Calculated properties

With SevenNet-0 (machine-learned potential), we obtain for trigonal Sn₄Ge₂SeTe₅ (space group P3m1, #156) a volume of 30.8 Å³ per atom.
Calculations on rhombohedral ordered MgGe₀.₅Si₀.₅O₃ (space group R3, #146) ((0001) plane strained biaxially by +0.5%) with rigid-ion Morse (force field) yield an energy relative to the unstrained cell of 0.727 meV/atom and a mean in-plane stress, positive in tension of 2.403 GPa.
With PBE, we obtain for B2 PtAl ((001) plane strained biaxially by +1.5%) a volume of 14.8 Å³ per atom.
Calculations on HfZrTi2O8 (space group P422) with PBEsol yield a volume of 10.3 Å³ per atom.
Measurements on AlAu2 (γ) find a formation enthalpy of -0.3617 eV/atom. Calculations on MoSi2-type AlAu₂ with PBE yield a formation energy of -0.32 eV per atom.
As measured, GaSb (F-43m) has a bulk modulus of 56 GPa (polycrystal, 298 K). With PET-MAD-S 1.6+D3(BJ) (machine-learned potential), we obtain for wurtzite GaSb (space group P63mc) a bulk modulus of 52 GPa.
Calculations on monoclinic ScCu₃Ga₂O₆ (space group C2/m, #12) with r2SCAN (remark: doubtful) yield a hole mass (harmonic mean over directions) of 3.571 m_e.
Experimentally, In0.8Al0.2P (P63mc) has a band gap of 1.8 eV (nanostructure, 300 K, broad cathodoluminescence peak assigned to the shell). With AM05, we obtain for orthorhombic ordered In₀.₈Al₀.₂P (space group Imm2, #44) (at 2 GPa) a theoretical band gap of 1.02 eV.